DFT results

PBE run on HfTiB2 (Pmc2_1, No. 26) finished: V/N = 11.9 Å³ per atom
r2SCAN+rVV10 run on gold (Au) finished: V/N = 17.4 Å³ per atom [observed: volume 16.88 Å³/atom (293 K, diffraction)]
PBEsol run on HfTiPdZn (P4mm, No. 99), superlattice with a 3 + 3 repeat finished: V/N = 16.3 Å³ per atom
LDA run on ZnSnO2 (P4mm, No. 99), superlattice with a 1 + 1 repeat finished: V/N = 15.6 Å³ per atom
PET-OMat-S (machine-learned potential) run on wurtzite indium antimonide finished: V/N = 36.5 Å³ per atom [observed: InSb (F-43m): volume 34.12 Å³/atom (diffraction)]
PBE run on AuPbO2 (P63/mmc) finished: V/N = 19.0 Å³ per atom
r2SCAN run on TiNbCN (P3m1, No. 156) finished: V/N = 10.4 Å³ per atom
PET-MAD-S 1.6 (machine-learned potential) run on V (Im-3m) finished: V/N = 13.5 Å³ per atom [observed: volume 13.83 Å³/atom (diffraction)]
PBE run on Ba3SrSb2 (Immm, No. 71) finished: V/N = 42.9 Å³ per atom
PBE+SOC run on NbW (P4/nmm, No. 129), superlattice with a 2 + 2 repeat finished: V/N = 17.0 Å³ per atom
PBEsol run on cubic barium metaplumbate (Pm-3m, No. 221) finished: V/N = 16.1 Å³ per atom [observed: BaPbO3 (C2/m): volume 15.47 Å³/atom (diffraction)]
SevenNet-l3i5+D3(BJ) (machine-learned potential) run on Sc2TaNbO8 (Cmmm, No. 65), superlattice with a 2 + 2 repeat finished: V/N = 12.1 Å³ per atom
PET-OMat-S (machine-learned potential) run on MgCdPbZnTe4 (Cm), 1 + 1 superlattice finished: V/N = 35.9 Å³ per atom
PBEsol run on LaYLuAlO6 (R3, No. 146), superlattice with a 2 + 2 repeat finished: V/N = 13.2 Å³ per atom
SevenNet-0 (machine-learned potential) run on NiPtAg2Cu4 (P4/mmm, No. 123), superlattice with a 2 + 2 repeat (remark: doubtful: it relaxed to a cell whose proportions differ from the given one's by over 8%) finished: V/N = 13.7 Å³ per atom
PBE run on Cd2SSe (C2/m, No. 12) finished: V/N = 22.3 Å³ per atom
SevenNet-l3i5 (machine-learned potential) run on MgZnPI (Pm), 1 + 1 superlattice finished: V/N = 28.2 Å³ per atom
PW91 run on Pb2SeS (P4/mmm), 1 + 1 superlattice finished: V/N = 28.4 Å³ per atom
PET-OMat-S (machine-learned potential) run on CdHgZn2Se2Te2 (Pm, No. 6), superlattice with a 1 + 1 repeat finished: V/N = 29.9 Å³ per atom
PBE run on InAlPSb (Pmm2, No. 25) finished: V/N = 28.0 Å³ per atom
PET-OMat-S (machine-learned potential) run on NiWNb2Mo4 (P4/nmm, No. 129), superlattice with a 2 + 2 repeat finished: V/N = 15.9 Å³ per atom
MACE-MPA-0 (machine-learned potential) run on WSiC2 (P6_3mc, No. 186) finished: V/N = 11.5 Å³ per atom
SevenNet-l3i5 (machine-learned potential) run on BaSrZr2O6 (P4/mmm, No. 123) finished: V/N = 15.1 Å³ per atom
MACE-MPA-0 (machine-learned potential) run on AgPd (P3m1, No. 156), superlattice with a 4 + 4 repeat finished: V/N = 16.7 Å³ per atom